[GGA-PBEsol] monoclinic Ba1 Ca1 Sr2 Te4 in P2/m, +0.5% biaxial strain parallel to (100): cell volume per atom = 36.5 Å³/atom
[optB88-vdW] tetragonal Au1 Cu1 Si2 Sr1 in I-4m2: cell volume per atom = 19.0 Å³/atom
[HSE] cubic Rh1 Sb1 V1 in F-43m, at a pressure of 2.5 GPa: cell volume per atom = 18.4 Å³/atom
[GGA-PBEsol] orthorhombic Mo1 Nb1 in Imma: cell volume per atom = 16.3 Å³/atom
[rMS-RPBEl] tetragonal Cu1 Ge2 Pd1 Sc1 in I-4m2, -2.4% biaxial strain parallel to (001): cell volume per atom = 16.1 Å³/atom
[rVV10] 1T-PtS2: cell volume per atom = 19.1 Å³/atom [measured: volume = 18.26 Å³/atom (diffraction)]
[DFT-LDA] γ-InSe, uniaxial [11-20] strain of -2.4%: cell volume per atom = 27.9 Å³/atom
[r²SCAN+D4] orthorhombic ordered BaSe0.25Te0.75 in Pmmm: cell volume per atom = 41.8 Å³/atom
[rev-vdW-DF2] Mo3S4Se2 in P3m1: cell volume per atom = 18.6 Å³/atom
[r²SCAN+SOC] Cu2ZnSnS4 in I-4: cell volume per atom = 19.8 Å³/atom [measured: volume = 20.02 Å³/atom (293 K, diffraction)]
[optB86b-vdW] Mg5InAl in P4/mmm: cell volume per atom = 23.3 Å³/atom
[r²SCAN+D3(BJ)] rhombohedral O4 Sc2 Zn1 in R3m, at a pressure of 4 GPa: cell volume per atom = 11.8 Å³/atom
[r²SCAN+SOC] Ta2TiMo9 in Immm: cell volume per atom = 15.9 Å³/atom
[GGA-PBEsol] hexagonal As1 Ga3 N2 in P63mc: cell volume per atom = 14.6 Å³/atom
[r²SCAN+D4] tetragonal B1 Li1 O2 in I-42d: cell volume per atom = 7.1 Å³/atom [measured: B1 Li1 O2 (P21/c): volume = 9.26 Å³/atom (diffraction)]
[PET-OMat-S (machine-learned potential)] Cu3Au-type TiPt3, uniaxial [111] strain of -2%: cell volume per atom = 15.2 Å³/atom [measured: unstrained TiPt3 (Pm-3m): volume = 14.80 Å³/atom (diffraction)]